Computed values

| crystal | symmetry | observed | theory | result |
|---|---|---|---|---|
| Sc3PtAl3Si2 | P-62m | - | DFT-r2SCAN | states at the Fermi level per eV per atom of its element (Sc 3d) 0.70; states at the Fermi level per eV per atom of its element (Pt 5d) 0.25; states at the Fermi level per eV per atom of its element (Al 3p) 0.23; states at the Fermi level per eV per atom of its element (Si 3p) 0.13 |
| Nb3PTe3 | P63/m | - | DFT-r2SCAN | interband ε2 (3 eV) 10; interband ε2 (5 eV) 9.6 |
| Cs3Ce3MnS8 | R-3m | - | r2SCAN+rVV10 | band centre from the Fermi level (filled shells, Mn 3d) -2.83 eV; electrons per atom (filled shells, S 3p) 4.8; band centre from the Fermi level (filled shells, S 3p) -2.42 eV |
| V12Co | R-3m | - | DFT-r2SCAN | Curie temperature 283 K; mean field temperature 595 K; Curie Weiss temperature -590 K |
| Rb5AgO2(CO3) | Pmm2 | - | r2SCAN+rVV10 | electron mass (along b) 0.90 m_e; electron mass (along a) 1.1 m_e; electron mass (along c) 2.9 m_e |
| TaO2 (tantalum(IV) oxide) | I4_1/a | TaO2 (P42/mnm): band gap = 0.3 eV (film, spectroscopic ellipsometry) | GW (G0W0@r2SCAN) | theoretical least direct gap 1.15 eV; quasiparticle weight at valence top 0.70; quasiparticle weight at conduction bottom 0.73; theoretical band gap with spin-orbit coupling 0.87 eV; theoretical least direct gap with spin-orbit coupling 1.10 eV |
| Sc6GeTe3Se2 | C2/m | - | DFT-r2SCAN | electrons per atom (filled shells, Te 5s) 1.7; band centre from the Fermi level (filled shells, Te 5s) -12.53 eV; electrons per atom (filled shells, Te 5p) 4.7; band centre from the Fermi level (filled shells, Te 5p) -4.14 eV; electrons per atom (filled shells, Se 4p) 4.7; band centre from the Fermi level (filled shells, Se 4p) -5.17 eV |
| C8H12Br4CuN6 | P2_1/c | - | r2SCAN+rVV10 | energy above hull 168 meV/atom; cohesive energy 4.35 eV/atom; density 2.68 g/cm³ |
| Rb3GaCl6 | Cmc2_1 | - | r2SCAN+rVV10 | mean Bader charge (Rb) 0.87 e; mean Bader charge (Ga) 1.64 e; mean Bader charge (Cl) -0.71 e |
| K3ScPu2S6 | C2/m | - | r2SCAN+rVV10 shifted to the HSE06 gap | theoretical onset above band gap 0.05 eV; onset of direct absorption at 10 per μm 3.18 eV; direct absorption at 589 nm 0.00 per μm; efficiency of an ideal solar cell 0.5 μm thick by direct absorption 11.2 % |
| Ba2AuZn3Ge4 | P-4m2 | - | DFT-r2SCAN | interband ε2 (0.5 eV) 78; interband ε2 (0.75 eV) 49; interband ε2 (1 eV) 26; interband ε2 (1.25 eV) 12; interband ε2 (1.5 eV) 8.9; interband ε2 (2 eV) 17 |
| MgCu2As2 | I4/mmm | - | DFT-r2SCAN | mean Bader basin volume (Mg) 7.0 Å³; mean Bader basin volume (Cu) 13.1 Å³; mean Bader basin volume (As) 25.5 Å³ |